{"formula": "Sc₄AlInSi₄", "sg": "P4/m", "xc": "GGA-PBEsol", "ΔH_f [eV/atom]": -0.72}
{"formula": "FeCo₆Ni₂", "sg": "C2/m", "xc": "PBEsol+DMFT", "calculated band gap [eV]": 0.00}
{"formula": "VMo₄", "sg": "C2/m", "case": "(100) surface plane, thickness t = 18.9 Å", "xc": "r2SCAN+SOC", "γ_surf [J m-2]": 3.11}
{"formula": "W₃MoS₈", "sg": "P6̄m2", "xc": "r2SCAN+D3(BJ)", "calculated widest gap in the density of states around E_F [eV]": 0.938, "calculated energy gap between occupied and unoccupied states [eV]": 0.938, "measured": "Mo0.25W0.75S2 (alloy, P63/mmc): band gap = 2.27 eV (1 layer, 300 K, scanning tunnelling spectroscopy)"}
{"formula": "TiGeO₄", "sg": "P2/c", "case": "substitutional Nb impurity at the Ti site (Nb(Ti)), site fraction 1/4", "xc": "HSE", "calculated widest gap in the density of states around E_F [eV]": 3.852, "calculated energy gap between occupied and unoccupied states [eV]": 0.000}
{"formula": "Cu₂HgSiS₂Se₂", "sg": "Fmm2", "case": "substitutional In impurity at the Si site (In(Si)), site fraction 1/4", "xc": "HSE", "remark": "doubtful: it includes the strain energy of another functional's geometry", "energy of substitution [eV]": 0.99}
{"formula": "Sc₂RhIn₈", "sg": "P4/mmm", "case": "neutral In self-interstitial (Inᵢ), 33-site supercell", "xc": "rev-vdW-DF2", "electronic density of states near the Fermi level (within about 0.4 eV) [states/eV per atom]": 0.441}
{"formula": "BaAg₂GaSn", "sg": "P4/nmm", "xc": "HSEsol", "electronic density of states near the Fermi level (within about 0.4 eV) [states/eV per atom]": 0.403}
{"formula": "Ba₂Pd₄Sn₃Bi", "sg": "C222", "case": "substitutional Ga impurity at the Sn site (Ga(Sn)) (5-fold site), site fraction 1/9", "xc": "r²SCAN", "electronic density of states near the Fermi level (within about 0.4 eV) [states/eV per atom]": 0.458}
{"formula": "SrLaAgSe3", "sg": "P21/m", "xc": "GGA-PBEsol", "atomic volume [Å³ per atom]": 26.7}
{"formula": "nickel germanide", "sg": "P6/mmm", "case": "(101̄0) surface plane, thickness t = 14.3 Å", "xc": "r²SCAN", "electronic density of states near the Fermi level (within about 0.2 eV) [states/eV per atom]": 0.602}
{"formula": "VSnS₄", "sg": "P2₁/c", "case": "(001) surface plane, thickness t = 6.2 Å", "xc": "DFT-LDA", "ionisation energy [eV]": 4.85}
{"formula": "TaMoSe4", "sg": "Cm", "case": "sheet, 2 layers", "xc": "r2SCAN+D3(BJ)", "mean nearest-neighbor separation [Å]": 2.546, "z_max − z_min of the atomic positions [Å]": 9.840, "average interlayer spacing [Å]": 6.441}
{"formula": "Sc₂HfNiCu₂Al₃", "sg": "Amm2", "case": "(010) surface plane, thickness t = 12.0 Å", "xc": "r2SCAN+rVV10", "work function φ [eV]": 3.66}
{"formula": "Ag₂Al₂Se₃Te", "sg": "C2", "case": "substitutional Sb impurity at the Te site (Sb(Te)), site fraction 1/4", "xc": "HSE", "energy of substitution [eV]": 1.71}
{"formula": "Ga₅N₂P₂As", "sg": "Imm2", "case": "(100) surface plane, thickness t = 7.3 Å", "xc": "HISS", "calculated band gap [eV]": 1.53}
{"formula": "InSb₅Se₄Te₅", "case": "two-dimensional structure", "xc": "optB88-vdW", "calculated widest gap in the density of states around E_F [eV]": 0.632, "calculated energy gap between occupied and unoccupied states [eV]": 0.632}
{"formula": "GeSi₉C₂", "sg": "Pmm2", "case": "neutral Si vacancy (V(Si)) (site 9 of 9), relative to the pure elements, supercell of 48 atoms", "xc": "r2SCAN+D3(BJ)-ATM", "defect formation enthalpy ΔH_f [eV]": 1.32}
{"formula": "MnFe₃Co", "sg": "Imm2", "case": "(010) surface plane, thickness t = 3.5 Å", "xc": "HSEsol", "remark": "doubtful: it includes the strain energy of another functional's geometry", "γ_surf [J m-2]": 1.44}
{"formula": "Mg₂VI₆", "sg": "P3̄1m", "case": "neutral I vacancy (Vac(I)), relative to the pure elements, supercell of 27 atoms", "xc": "HSE06+D3(BJ)", "remark": "doubtful: it includes the strain energy of another functional's geometry", "defect formation enthalpy ΔH_f [eV]": 4.20}
{"formula": "CrCdO₆I", "sg": "P312", "xc": "PET-OMat-S (machine-learned potential)", "remark": "not the ground state", "atomic volume [Å³ per atom]": 12.7}
{"formula": "KAgZrF₆", "sg": "P312", "xc": "GGA-PBEsol", "elastic constant C13 [GPa]": 15.93, "elastic constant C33 [GPa]": 19.20, "elastic constant C44 [GPa]": 9.99, "Poisson's ratio (Voigt–Reuss–Hill average)": 0.345}
{"formula": "Ga₄Al₃P₄As₃", "sg": "Cm", "case": "neutral P-on-As antisite (P(As)) (next to 2 Al and 2 Ga), 42-site supercell", "xc": "HSE", "calculated widest gap in the density of states around E_F [eV]": 2.134, "calculated energy gap between occupied and unoccupied states [eV]": 2.134}
{"formula": "ScAgSe₂", "sg": "R3m", "case": "substitutional S impurity at the Se site (S(Se)) (6-fold site), site fraction 1/14", "xc": "PET-MAD-S 1.6 (machine-learned potential)", "energy of substitution [eV]": -0.30}
{"formula": "Zr₄Sn₂CN", "sg": "P3̄m1", "xc": "GGA-PBEsol", "electronic density of states near the Fermi level (within about 0.4 eV) [states/eV per atom]": 0.404}
{"formula": "Zr₅TiPt₄Ni₂", "sg": "Pm", "xc": "MACE-MPA-0 (machine-learned potential)", "elastic Debye temperature θ_D [K]": 237.7}
{"formula": "nickel oxide", "sg": "R3̄m", "xc": "GGA-PBEsol", "largest atomic spin magnetic moment [Bohr magnetons]": 1.304, "measured": "ordered moment = 2 μB (rhombohedral, for Ni, neutron diffraction)"}
{"formula": "Ca5Au2", "sg": "P-1", "case": "Sr substituting for Ca (3-fold site), 1 in 20", "xc": "GGA-PBEsol", "energy of substitution [eV]": 0.14}
{"formula": "Ca₃AuIn₃Ge₂", "sg": "P6̄2m", "xc": "GGA-PBEsol", "atomic volume [Å³ per atom]": 22.9}
{"formula": "Y2PdGa7", "sg": "P4mm", "case": "neutral Ga interstitial, 30-atom cell, from the pure elements", "xc": "r²SCAN", "defect formation enthalpy ΔH_f [eV]": 2.48}
{"formula": "SrRu₂Ge₂", "sg": "I4/mmm", "case": "(100) surface plane, thickness t = 6.4 Å", "xc": "GGA-PBEsol", "γ_surf [J m-2]": 1.77}
{"formula": "Hf₆Fe₂CoN₆", "sg": "Fmmm", "xc": "PET-OMat-S (machine-learned potential)", "S-wave velocity of the polycrystalline material [km s⁻¹]": 3.322, "elastic Debye temperature θ_D [K]": 483.8}